Simulation summary

* Ga4B2N4AsP (Cm): B1WC calculated band gap 1.98 eV
* intermetallic TaAu₃ (Pmmn, #59): r2SCAN elastic Debye temperature 237.7 K
* Sn₄HgSeTe₄ (I4mm, #107), shear strain of +3% between the [110] and [001] directions: PBEsol density of states within about 0.2 eV of the Fermi level 0.292 states/eV per atom, energy relative to the unstrained cell -0.294 meV/atom, shear stress 0.128 GPa
* wolframite-type InNbO₄, ε = +1.5% along [010], all other strain components zero: PBEsol onset of strong absorption (10 per μm) 3.663 eV, reflectance at 589 nm 18.48 %, refractive index at 589 nm 2.508, extinction coefficient at 589 nm 0.000, refractive index at 193 nm 1.780, extinction coefficient at 193 nm 1.265
* BaSrAu₃Al₄As (Pmm2, #25): SevenNet-0 (machine-learned potential) energy of formation -0.61 eV per atom
* SnSb₄Te₇ (P-3m1, #164): r2SCAN+rVV10 volume 32.8 Å³ per atom
* HfZr2NiSi4 (Pm), on the lattice of HfTi2NiSi4: PBEsol density of states within about 0.2 eV of the Fermi level 0.442 states/eV per atom
* Cs₂NaZnF₆ (cesium sodium zinc fluoride) (Fm-3m, #225), (111) in-plane biaxial strain of -0.5%: r2SCAN (remark: doubtful: the average over energy may be far from the value at the Fermi level itself, and can even change the other way) density of states within about 0.2 eV of the Fermi level 0.907 states/eV per atom
* Ca2MnI6 (R-3): rev-vdW-DF2 shear modulus (Hill average) 8.43 GPa, Young's modulus (Hill average) 21.32 GPa, elastic constant C11 35.88 GPa, elastic constant C12 10.11 GPa, elastic constant C13 7.34 GPa, elastic constant C33 20.26 GPa
* Sr2CaCoS6 (P21/c): r2SCAN+rVV10 energy of formation -1.47 eV per atom
* Na₃TaF₈ (sodium tantalum fluoride) (C2/c, #15), under an applied pressure of 4 GPa: PBEsol volume 11.5 Å³ per atom [experimental value: Na3TaF8 (C2/c) at ambient pressure: volume 12.42 Å³/atom (diffraction)]
* Ba₂CuInO₃S (P4/nmm, #129): PET-OMAD-S (machine-learned potential) volume 17.4 Å³ per atom
* intermetallic MnCr (P4/nmm, #129): RPA@PBEsol (remark: doubtful: it includes the strain energy of another functional's geometry) energy of formation 0.09 eV per atom
* Ag4Sn (R-3m): BEEF-vdW volume 20.4 Å³ per atom
* intermetallic Ag₄Ru₅ (I4/mmm, #139): r2SCAN energy of formation 0.20 eV per atom
* Na₂ScTiO₄ (sodium scandium titanium oxide) (P2/m, #10): LAK net moment 0.12 μB per atom
* C₂H₁₈CdN₂O₁₂S₂ (P-1, #2), under an applied pressure of 1 GPa: r2SCAN+rVV10+SOC mean electron mass 0.82 electron masses
* intermetallic VCuGa₂ (P4/mmm, #123): PET-OMat-S (machine-learned potential) volume 13.7 Å³ per atom
* In₂NSb (P3m1, #156): LDA density of states within about 0.2 eV of the Fermi level 0.360 states/eV per atom
* C₂₂H₂₄Se₄ (P-1, #2), cell parameters taken from C₂₂H₂₄S₄: r2SCAN+D3(BJ) hole mass (harmonic mean over directions) 1.611 m_e
* Ru3CuCo3 (R3m): MACE-MPA-0 (machine-learned potential) bulk modulus 228 GPa
* intermetallic MnNi₆Ga (P4/mmm, #123), under uniaxial strain of -0.8% in the [001] direction: WC net moment 0.64 μB per atom
* BI3 (P63/m), at 4 GPa: N12-SX calculated smallest direct gap 3.109 eV
* pyrochlore-type Sc₂Si₂O₇: MACE-MPA-0 (machine-learned potential) energy of formation -3.24 eV per atom